Simulation summary

- ordered In₀.₆Al₀.₄P₀.₆As₀.₄ (Imm2), (001) in-plane biaxial strain of +2%: WC atomic volume 25 Å³/atom
- Mg₃La₃Sc₃Cd₂In (Imm2): r2SCAN meta-GGA mean nearest-neighbour (NN) distance of cadmium for a coordination number of 8 3.258 angstrom
- Co₂B (I4/mcm), (001) in-plane biaxial strain of +1.6%: DFT-LDA density of states within about 0.2 eV of the Fermi energy 1.177 states/eV per atom, spin polarization near the Fermi level -50.22 %, maximum local spin moment 0.879 μ_B [measured: unstrained Co2B (tetragonal I4/mcm): ordered moment 0.76 μB (for Co, magnetization)]
- Hf₂H₄SeS₃ (Cm): HSE06+D3(BJ) theoretical bandgap 1.6 eV
- IrRhCdIn (F-43m): DFT (PBEsol) (remark: without LO-TO splitting) ω_max(Γ) 189 cm⁻¹
- La₂Ir (P-3m1): PET-OMat-S (machine-learned potential) atomic volume 35 Å³/atom
- NbTiMo4 (P3m1): PET-MAD-S 1.6 (machine-learned potential) (remark: without LO-TO splitting) ω_max(Γ) 247 cm⁻¹
- HfAuSn (F-43m): DFT (PBEsol) atomic volume 22 Å³/atom
- La₂NiCu (Amm2): r2SCAN meta-GGA lowest zone-centre optic mode frequency (negative when imaginary) 61.24 cm⁻¹
- Pb₂NiN₂ (Fmmm): HSE06 hybrid DFT atomic volume 18 Å³/atom
- InAl₂B₂As₅ (R3m), applied [11-20]–[0001] shear of +3.38%: PET-OMat-S (machine-learned potential) strain-induced change in total energy 2.475 meV per atom, tangential stress 1.161 GPa
- Sr₂As₂O₂Te₃ (C2/m): HSE06 hybrid DFT atomic volume 26 Å³/atom
- Sc4Zn3CuSn4 (Imm2): HSE06 hybrid DFT density of states within about 0.4 eV of the Fermi energy 0.330 states/eV per atom
- BaO (P6₃mc): r²SCAN+D3(BJ)-ATM (remark: without LO-TO splitting) ω_max(Γ) 375 cm⁻¹ [measured: BaO (Fm-3m): highest zone-centre phonon 146 cm⁻¹ (infrared TO mode)]
- KNaHfF₆ (P312): HSE06 hybrid DFT second-order elastic constant C33 22.31 GPa, second-order elastic constant C44 11.23 GPa, polycrystalline Poisson's ratio ν (Hill average) 0.286, aggregate compressional wave velocity V_P 3.132 km s⁻¹, polycrystalline shear wave velocity 1.714 km s⁻¹, θ_D from the mean sound velocity 216.5 K
- K₂LaYO₄ (P2/m), applied [010]–[001] shear of +1.12%: r²SCAN+D3(BJ) lowest zone-centre optic mode frequency (negative when imaginary) 87.16 cm⁻¹, one-third of the trace of the high-frequency dielectric tensor 3.425, orientationally averaged refractive index in the long-wavelength limit 1.851